r2SCAN meta-GGA gives La$_{5}$AsTe$_{4}$ (I4/mmm) a resistivity at 300 K (a) of 28 μΩ cm and a resistivity at 300 K (c) of 50 μΩ cm. r2SCAN meta-GGA gives Ta4AlC3 (P63/mmc) a resistivity at 300 K (a) of 44 μΩ cm and a resistivity at 300 K (c) of 68 μΩ cm. As measured, Ta4AlC3 (P63/mmc) has a resistivity of 38.6 μΩ cm (β, ceramic). PBEsol with spin–orbit coupling predicts that ε-Cu$_{3}$Sn (Pmmn) has a resistivity at 300 K (a) of 5.4 μΩ cm, a resistivity at 300 K (b) of 6.2 μΩ cm and a resistivity at 300 K (c) of 6.9 μΩ cm. Measurements on Cu3Sn (Cmcm) find a resistivity of 8.93 μΩ cm (polycrystal, 295 K, van der Pauw). Measurements on Cu3Sn (phase not stated) find a resistivity of 8.93 μΩ cm (298 K). r2SCAN meta-GGA gives Nb$_{3}$S$_{4}$ (P6$_{3}$/m) a resistivity at 300 K (a) of 1000 μΩ cm and a resistivity at 300 K (c) of 170 μΩ cm. r2SCAN meta-GGA predicts that NbGa$_{2}$Al (I$\bar{4}$m2) has a resistivity at 300 K (a) of 20 μΩ cm and a resistivity at 300 K (c) of 25 μΩ cm. r2SCAN meta-GGA gives YMgZn (P$\bar{6}$2m) a resistivity at 300 K (a) of 80 μΩ cm and a resistivity at 300 K (c) of 25 μΩ cm. r2SCAN meta-GGA predicts that NdZn$_{5}$ (P6/mmm) has a resistivity at 300 K (a) of 32 μΩ cm and a resistivity at 300 K (c) of 20 μΩ cm. r2SCAN meta-GGA predicts that V4Al3 (I4/mmm) has a resistivity at 300 K (a) of 14 μΩ cm and a resistivity at 300 K (c) of 92 μΩ cm.